First-principles data

Calculations on RhLaH3 (space group #221) with r2SCAN yield a net magnetic moment μ of 0.00 μB per atom.
Calculations on AlMn2ThGe (space group #107) with r2SCAN yield an average volume per atom of 19.3 Å^3/atom.
With r2SCAN+U, we obtain for Ti5Ba2LiO13 (space group #8) a mass density of 4.44 g/cm³ and an energy relative to competing phases of 85 meV atom⁻¹.
Calculations on Cs3MgInSn3 (space group P21/m) with HSE06 yield a calculated minimum direct band gap of 1.37 eV and a calculated band gap with SOC of 1.31 eV.
Calculations on SrTiN2 (space group P21/c) with r2SCAN yield a mass density of 4.23 g/cm³ and a cohesive energy Ec of 5.45 eV per atom.
With r2SCAN, we obtain for EuPtTiTe5 (space group Cm) a mass density of 6.70 g/cm³, an energy relative to competing phases of 50 meV atom⁻¹, a cohesive energy Ec of 3.90 eV per atom and a total DOS at the Fermi energy of 0.49 per eV per atom.
Calculations on Sn2ZnCa (space group #156) with r2SCAN yield a net magnetic moment μ of 0.00 μB per atom.
Calculations on Hf4MnAlB4 (space group P-6m2) with r2SCAN yield a bulk modulus B of 144 GPa.
Calculations on Cu4O (space group #74) with r2SCAN yield a mass density of 8.16 g/cm³, an energy relative to competing phases of 41 meV atom⁻¹, a cohesive energy Ec of 3.95 eV per atom and a total DOS at the Fermi energy of 0.22 per eV per atom.
Calculations on Cu2Pd3Te4 (space group Fd-3m) with r2SCAN+rVV10 yield an average volume per atom of 20.8 Å^3/atom.
Calculations on BeP2N4 (space group I-4) with r2SCAN yield a bulk modulus B of 191 GPa.
With r2SCAN+U, we obtain for CoCuRbO2 (space group #13) a heat of formation of -1.12 eV per atom.
With r2SCAN, we obtain for the (100) surface of MoFe2Ga4 (space group I4/mmm) a workfunction of 3.52 eV.
Calculations on Cr7Lu2N9 (space group #148) with HSE06 yield a net magnetic moment μ of 0.00 μB per atom.
Calculations on ordered GaSb0.5As1.5 (space group #160) (ISPIN = 1) with r2SCAN+rVV10 yield a mass density of 5.70 g/cm³ and a cohesive energy Ec of 3.25 eV per atom.
With r2SCAN+rVV10, we obtain for BiTe2 (space group #1) (ISPIN = 1) an average volume per atom of 37.4 Å^3/atom.
With r2SCAN+rVV10, we obtain for MgTe (space group #129) a mass density of 4.01 g/cm³, an energy relative to competing phases of 96 meV atom⁻¹ and a cohesive energy Ec of 3.09 eV per atom. When MgTe (phase not stated) is measured, the cohesive energy is 571 kJ/mol, or 2.96 eV per atom (heats of formation). When MgTe (wurtzite, P63mc) is measured, the density is 3.85 g/cm³.
With r2SCAN, we obtain for Nb7B2 (space group Pmc21) a mass density of 8.23 g/cm³, an energy relative to competing phases of 25 meV atom⁻¹, a cohesive energy Ec of 6.75 eV per atom and a total DOS at the Fermi energy of 0.77 per eV per atom.
Calculations on Ac4NiMn3O12 (space group C2/m) with r2SCAN+U yield a mass density of 8.88 g/cm³ and an energy relative to competing phases of 0 meV atom⁻¹.
With r2SCAN+rVV10, we obtain for MoNbAlO7 (space group #8) (ISPIN = 1) a heat of formation of -2.60 eV per atom.
With r2SCAN+rVV10, we obtain for GeS2 (space group #72) (ISPIN = 1) a heat of formation of -0.36 eV per atom. Experiment gives GeS2 (P21/c) a formation enthalpy of -125 kJ/mol (at 298 K, by fluorine bomb calorimetry).
With r2SCAN, we obtain for NiP (space group #61) (remark: the crystal is unstable) an energy released in the reaction with solid sulfur of 0.42 eV per S atom.
With r2SCAN+rVV10, we obtain for CrAlO4F (space group #62) a net magnetic moment μ of 0.00 μB per atom.
With PBEsol+DMFT at 600 K with a fixed double counting, paramagnetic, we obtain for Ti3VFe4Sb4 (space group P-43m) (double counting: fixed, bands: pbesol, kelvin: 600) a paramagnetic DMFT band gap of 0.0 eV, a mass enhancement m*/m from DFT+DMFT of 1.85, a DMFT Sommerfeld coefficient per mole of formula units of 105.0 mJ/(mol K²), a maximum persistent local magnetic moment along one axis in the paramagnetic state (DMFT) of 0.81 μB and a largest equal-time local moment along one axis in DMFT of 1.91 μB.
Calculations on β-V2O5 (space group #11) with r2SCAN+U yield a heat of formation of -2.27 eV per atom. Measurements on V2O5 (Pmmn) find a formation enthalpy of -1551 kJ/mol (powder, 298 K, standard enthalpy quoted from the CRC Handbook).
With r2SCAN+rVV10, we obtain for Nb3S4 (space group #186) a heat of formation of -1.22 eV per atom.
With r2SCAN, we obtain for Cu2O3 (space group #167) a net magnetic moment μ of 0.00 μB per atom.
With r2SCAN, we obtain for Nd2Tb4O8(O2) (space group C2/m) an average volume per atom of 14.2 Å^3/atom.
Calculations on Sc2CoSrS6 (space group #62) with r2SCAN yield a mass density of 3.48 g/cm³, an energy relative to competing phases of 193 meV atom⁻¹, a cohesive energy Ec of 4.79 eV per atom and a total DOS at the Fermi energy of 0.30 per eV per atom.
With r2SCAN, we obtain for TiCu2K2Te4 (space group #132) a heat of formation of -0.83 eV per atom.
With r2SCAN, we obtain for Al2Zn2HgNb2Si2 (space group #63) an average volume per atom of 16.2 Å^3/atom.
With r2SCAN+rVV10, we obtain for Sc3Se3S (space group #2) a heat of formation of -2.03 eV per atom.